Computed values

[r2SCAN+rVV10] Ga4AlSb5 [I-4m2, tetragonal], Ge substitutional on Sb (GeSb) (site 1 of 3), 1 in 15 (remark: doubtful: it includes the strain energy of another functional's geometry): substitution energy E_sub = 0.8 eV
[optPBE-vdW] Co5Pd [P-3m1]: net spin moment = 1.4 μB/atom
[PBEsol] InAl2N3 [Cc, monoclinic], (010) face, 14.6 Å film: surface energy σ = 2.0 J m⁻²
[r2SCAN] K4PdP2S8 [P-1, triclinic], N substitutional on S (NS) (site 4 of 4), 1 in 16: calculated maximum bandgap in the neighbourhood of the Fermi energy = 1.094 eV, calculated HOMO-LUMO energy gap ΔEHL = 1.094 eV
[PBEsol] Hf4Ru3Ir, thin film exposing the (100) face, about 11 Å thick ({110} on the underlying cubic axes), with Fe for the outermost Ru: DOS within ~0.2 eV of EF = 0.639 states/eV per atom, spin polarisation near the Fermi level = -22.86 %, max. atomic spin moment ms = 1.087 Bohr magnetons
[r2SCAN] W8Mo [I4/mmm, tetragonal], neutral N in an interstitial position (N_i), 27-atom cell: maximum atomic displacement in the host lattice = 0.318 Å
[r2SCAN+rVV10] K3CuC4N4 [R3c, rhombohedral], neutral vacant N site (VN) (site 1 of 2), 24-atom cell, from the pure elements: formation enthalpy = 5.7 eV
[r2SCAN] HfZr4Zn3 [P4/mmm, tetragonal], Ta substitutional on Zr (TaZr) (next to 4 Hf, 4 Zn and 4 Zr), 1 in 16: relative variation of the volume per atom = -0.996 %
[HSE03] Sr2Zn7Al [C222], Ca substituting for Sr, 1 in 6: DOS within ~0.4 eV of EF = 0.429 states/eV per atom
[rev-vdW-DF2] Ru2Cu3Pt5Al4 [Amm2, orthorhombic]: DOS within ~0.4 eV of EF = 0.670 states/eV per atom
[PBEsol] TaCo3 [I4/mmm, tetragonal]: cell volume per atom = 12 Å³ per atom [measured: TaCo3 (Pm-3m): volume 12.36 Å³/atom (diffraction)]
[rev-vdW-DF2] In2AlTe3 [C2/m, monoclinic]: cell volume per atom = 34 Å³ per atom
[LDA] NiGeP3 [Cc, monoclinic], neutral B in an interstitial position (B_i), 30-atom cell: DOS within ~0.4 eV of EF = 0.313 states/eV per atom
[BEEF-vdW] Fe10GaAl5 [C2], neutral Fe vacancy (11-fold site), 32-atom cell, from the pure elements (remark: doubtful: it includes the strain energy of another functional's geometry): formation enthalpy = 0.9 eV
[r2SCAN+rVV10] Na2SnF6 [P-31m, trigonal], Hg substitutional on Na (HgNa), 1 in 6: calculated maximum bandgap in the neighbourhood of the Fermi energy = 2.956 eV, calculated HOMO-LUMO energy gap ΔEHL = 0.025 eV
[r2SCAN] Pd3In2Sb [Cmcm, orthorhombic], (100) face, 12.2 Å film: surface energy σ = 1.1 J m⁻²